Calculated properties

molybdenum sulfoselenide (MoSeS) (No. 164) (uniaxial strain ∥ [11-20]: -1%) was studied in r2SCAN+D3(BJ), where its lattice parameter a equals 3.231 angstrom, its unit-cell parameter c equals 25.38 angstrom, its D_calc equals 6.031 g/cm³, its mean nearest-neighbor separation equals 2.459 angstrom, its shortest center-to-vertex distance in the Se coordination polyhedron equals 2.507 angstrom and its longest Se–X distance (X = first-shell neighbor) equals 2.516 angstrom.
In the lab, NbN (Fm-3m) shows a = 4.4 Å (fcc) and a density of 8.3 g/cm³ (δ, cubic). δ-niobium(III) nitride was studied in DFT (PBEsol), where its lattice parameter a equals 4.378 angstrom, its D_calc equals 8.464 g/cm³, its mean nearest-neighbor separation equals 2.189 angstrom and its shortest interatomic distance involving Nb equals 2.189 angstrom.
Within DFT (PBEsol), ZrSi5N8 (I-4) is found to have a lattice parameter a of 6.688 angstrom, a unit-cell parameter c of 6.592 angstrom, a D_calc of 3.872 g/cm³ and a mean nearest-neighbor separation of 1.759 angstrom.
Within PBE+D3(BJ), CdTiO2Cl2 (Pmm2) is found to have a lattice parameter a of 3.395 angstrom, a lattice constant b of 3.757 angstrom, a unit-cell parameter c of 8.537 angstrom, a D_calc of 4.014 g/cm³ and a mean nearest-neighbor separation of 2.162 angstrom.
Within DFT (PBE), LaTiSi2 (No. 31) is found to have a lattice parameter a of 3.771 angstrom, a lattice constant b of 7.764 angstrom, a unit-cell parameter c of 5.423 angstrom, a D_calc of 5.082 g/cm³, a mean nearest-neighbor separation of 2.636 angstrom and a shortest center-to-vertex distance in the La coordination polyhedron of 2.984 angstrom.
Within DFT (PBEsol), CaAl2HfO6 (No. 155) (at 9 GPa) is found to have a lattice parameter a of 5.158 angstrom, a unit-cell parameter c of 12.28 angstrom, a D_calc of 6.490 g/cm³, a mean nearest-neighbor separation of 1.911 angstrom, a shortest center-to-vertex distance in the O coordination polyhedron of 1.837 angstrom and a longest O–X distance (X = first-shell neighbor) of 2.035 angstrom.
Sb2TiAlO6 (No. 25) (at 2.5 GPa) was studied in DFT (PBEsol), where its lattice parameter a equals 3.668 angstrom, its lattice constant b equals 7.335 angstrom, its unit-cell parameter c equals 4.392 angstrom, its D_calc equals 5.824 g/cm³, its mean nearest-neighbor separation equals 1.905 angstrom and its shortest center-to-vertex distance in the Al coordination polyhedron equals 1.765 angstrom.
ReSTe (No. 160) (at 2 GPa) was studied in PBE+D3(BJ), where its lattice parameter a equals 3.216 angstrom, its unit-cell parameter c equals 19.30 angstrom, its D_calc equals 9.968 g/cm³, its mean nearest-neighbor separation equals 2.494 angstrom and its mean Re-site bond distance (CN = 6) equals 2.566 angstrom.
ScInN2 (Pmn21) (+2.4% uniaxial strain along [001]) was studied in DFT (r2SCAN), where its lattice parameter a equals 3.470 angstrom, its lattice constant b equals 6.869 angstrom, its unit-cell parameter c equals 5.052 angstrom, its D_calc equals 5.180 g/cm³, its mean nearest-neighbor separation equals 2.116 angstrom and its shortest center-to-vertex distance in the N coordination polyhedron equals 2.097 angstrom.
Experimentally, CuO (monoclinic, C2/c) at ambient pressure has a density of 6.4 g/cm³ (298 K). Within DFT (PBE), CuO (P42/mmc) (at 4 GPa) is found to have a lattice parameter a of 2.911 angstrom, a unit-cell parameter c of 5.153 angstrom, a D_calc of 6.050 g/cm³, a mean nearest-neighbor separation of 1.944 angstrom, a shortest center-to-vertex distance in the Cu coordination polyhedron of 1.944 angstrom and a longest Cu–X distance (X = first-shell neighbor) of 1.944 angstrom.
Within DFT (LDA), Ti2IrPtSi4 (No. 6) ((100)-plane biaxial strain: +1.5%) is found to have a lattice parameter a of 4.983 angstrom, a lattice constant b of 3.988 angstrom, a unit-cell parameter c of 5.664 angstrom, a D_calc of 8.787 g/cm³, a mean nearest-neighbor separation of 2.508 angstrom and a shortest center-to-vertex distance in the Ti coordination polyhedron of 2.572 angstrom.
Li2Fe3TeO8 (P63mc) (+1.5% biaxial strain in the (0001) plane) was studied in DFT (PBE), where its lattice parameter a equals 6.045 angstrom, its unit-cell parameter c equals 9.786 angstrom, its D_calc equals 4.687 g/cm³, its mean nearest-neighbor separation equals 1.975 angstrom, its shortest center-to-vertex distance in the Fe coordination polyhedron equals 1.975 angstrom and its longest Fe–X distance (X = first-shell neighbor) equals 2.144 angstrom.
Cd4SeTe3 (No. 156) was studied in DFT (PBE), where its lattice parameter a equals 4.606 angstrom, its unit-cell parameter c equals 15.07 angstrom, its D_calc equals 5.465 g/cm³ and its mean nearest-neighbor separation equals 2.796 angstrom.
Within DFT (r2SCAN), HfTiN (No. 65) (uniaxial strain ∥ [100]: -1.5%) is found to have a lattice parameter a of 6.916 angstrom, a lattice constant b of 7.523 angstrom, a unit-cell parameter c of 3.150 angstrom, a D_calc of 9.742 g/cm³, a mean nearest-neighbor separation of 2.119 angstrom and a shortest center-to-vertex distance in the N coordination polyhedron of 2.082 angstrom.
RuNb4VN6 (No. 156) was studied in DFT (PBEsol), where its lattice parameter a equals 3.101 angstrom, its unit-cell parameter c equals 14.46 angstrom, its D_calc equals 8.377 g/cm³ and its mean nearest-neighbor separation equals 2.129 angstrom.
Within DFT (PBEsol), CdZn4Se5 (No. 160) ((0001)-plane biaxial strain: -1%) is found to have a lattice parameter a of 4.001 angstrom, a unit-cell parameter c of 50.20 angstrom, a D_calc of 5.503 g/cm³, a mean nearest-neighbor separation of 2.451 angstrom, a shortest center-to-vertex distance in the Se coordination polyhedron of 2.429 angstrom and a longest Se–X distance (X = first-shell neighbor) of 2.616 angstrom.
Within DFT (r2SCAN), In3P2As (No. 25) ((001)-plane biaxial strain: +1%) is found to have a lattice parameter a of 4.267 angstrom, a lattice constant b of 12.81 angstrom, a unit-cell parameter c of 5.899 angstrom, a D_calc of 4.960 g/cm³, a mean nearest-neighbor separation of 2.581 angstrom and a shortest center-to-vertex distance in the As coordination polyhedron of 2.630 angstrom.
Al3Bi3N8 (No. 174) (at 15 GPa) was studied in DFT (LDA), where its lattice parameter a equals 7.984 angstrom, its unit-cell parameter c equals 3.225 angstrom, its D_calc equals 7.647 g/cm³ and its mean nearest-neighbor separation equals 1.883 angstrom.
Na2Li3F5 (No. 139) ((001)-plane biaxial strain: +3%) was studied in DFT (PBEsol), where its lattice parameter a equals 3.198 angstrom, its unit-cell parameter c equals 20.71 angstrom, its D_calc equals 2.538 g/cm³, its mean nearest-neighbor separation equals 1.973 angstrom, its shortest center-to-vertex distance in the Na coordination polyhedron equals 2.185 angstrom and its longest Na–X distance (X = first-shell neighbor) equals 2.357 angstrom.
Rb4Co7Ge2 (No. 166) was studied in DFT (PBE), where its lattice parameter a equals 6.180 angstrom and its unit-cell parameter c equals 29.29 angstrom.
CoNiSi2 (No. 25) was studied in DFT (PBEsol), where its lattice parameter a equals 2.866 angstrom, its lattice constant b equals 3.290 angstrom, its unit-cell parameter c equals 4.705 angstrom, its D_calc equals 6.504 g/cm³, its mean nearest-neighbor separation equals 2.337 angstrom and its shortest center-to-vertex distance in the Co coordination polyhedron equals 2.335 angstrom.
When VO2 (P21/c) is measured, the density is 4.65 g/cm³. vanadium(IV) oxide (VO2) (No. 26) was studied in DFT (PBE) (remark: not the ground state; doubtful: the cell's symmetry or starting geometry may have kept it from a lower structure), where its lattice parameter a equals 3.000 angstrom, its lattice constant b equals 4.720 angstrom, its unit-cell parameter c equals 9.321 angstrom, its D_calc equals 4.173 g/cm³, its mean nearest-neighbor separation equals 1.832 angstrom and its shortest center-to-vertex distance in the O coordination polyhedron equals 1.787 angstrom.
Experimentally, TiSi (Pnma) has a = 6.55, b = 3.64, c = 4.99 Å (published cell of synthetic TiSi, on the paper's own axes). Experimentally, unstrained TiSi (FeB type, Pnma) has a density of 4.34 g/cm³. Within DFT (PBE), FeB-type TiSi (Pnma) (+3% uniaxial strain along [010]) is found to have a lattice parameter a of 6.449 angstrom, a lattice constant b of 3.758 angstrom, a unit-cell parameter c of 4.992 angstrom, a D_calc of 4.171 g/cm³, a mean nearest-neighbor separation of 2.506 angstrom and a shortest center-to-vertex distance in the Ti coordination polyhedron of 2.571 angstrom.
Within PBE+U, Sr3Cr2MoO9 (No. 194) is found to have a lattice parameter a of 5.625 angstrom and a unit-cell parameter c of 13.94 angstrom.